Simulation summary

Q: What does PET-OMat-S (machine-learned potential) give for W₂NbRu₂Cu in P4mm, No. 99?
A: The volume per atom is 15.1 Å3/atom.

Task: estimate the DFT-HSE06 result for SnSi4C in Imm2 (at 8 GPa).
Answer: volume per atom 17.1 Å3/atom

Q: What does optB88-vdW give for PtPdSe₄ in P2₁/c, No. 14 (biaxially strained by +3% in the (001) plane)?
A: The volume per atom is 22.3 Å3/atom.

Q: What does r2SCAN+rVV10 give for MoRh in P4/mmm, No. 123?
A: The volume per atom is 14.4 Å3/atom.

Q: What does DFT-PBEsol give for Fr₂Tl₂I₃Br in Pm, No. 6 (uniaxial strain ∥ [001]: +1%)?
A: The volume per atom is 47.2 Å3/atom.

Task: estimate the PET-OMat-S (machine-learned potential) result for Ag₃Ga in Pm-3m, No. 221.
Answer: volume per atom 17.5 Å3/atom

Q: What does DFT-HSE06 give for scheelite-type CaMoO₄?
A: The volume per atom is 13.1 Å3/atom.
As measured, CaMoO4 (I41/a) has a volume of 12.98 Å³/atom (diffraction).

Task: estimate the PET-OMat-S (machine-learned potential) result for PdNiSn₄ in P4/mmm, No. 123 (at 2 GPa).
Answer: volume per atom 21.6 Å3/atom

Q: What does DFT-r2SCAN give for CaScNi₂Al₄ in Amm2, No. 38?
A: The volume per atom is 16.9 Å3/atom.

Task: estimate the SCAN+rVV10 result for Ba2Ca2BiTe2Br in I4/mmm.
Answer: volume per atom 38.1 Å3/atom

Task: estimate the SCAN result for body-centered cubic Li.
Answer: volume per atom 21.0 Å3/atom
When Li (Im-3m) is measured, the volume is 21.05 Å³/atom (20 K, diffraction).

Q: What does DFT-r2SCAN give for B₂PN in P-4m2, No. 115?
A: The volume per atom is 8.7 Å3/atom.

Q: What does HISS give for MgAu3 in I4/mmm?
A: The volume per atom is 17.4 Å3/atom.
Experimentally, MgAu3 (Cmcm) has a volume of 16.92 Å³/atom (diffraction).

Q: What does PET-MAD-S 1.6 (machine-learned potential) give for LiInSe₂ in P-4m2, No. 115?
A: The volume per atom is 26.1 Å3/atom.

Task: estimate the PET-OMAD-S (machine-learned potential) result for MoSe3 in P21/c.
Answer: volume per atom 21.9 Å3/atom

Task: estimate the HSEsol result for Nb₂Cu₃ in Immm, No. 71.
Answer: volume per atom 13.9 Å3/atom